Formula & Symmetry & System & measured & Functional & Volume [A^3/atom] \\
\hline
Pd2V & Immm & - & volume = 14.18 Å³/atom (diffraction) & PET-MAD-S 1.6 (machine-learned potential) & 14.1 \\
KScIn2I5Cl & P1 & - & - & LDA & 37.5 \\
InNTi3 & Pm-3m & +1.5% uniaxial strain along [001] & - & r²SCAN & 14.6 \\
Ni2Si2Zr & I4/mmm & at 5 GPa & Ni2Si2Zr (I4/mmm) at ambient pressure: volume = 13.61 Å³/atom (diffraction) & LDA & 12.8 \\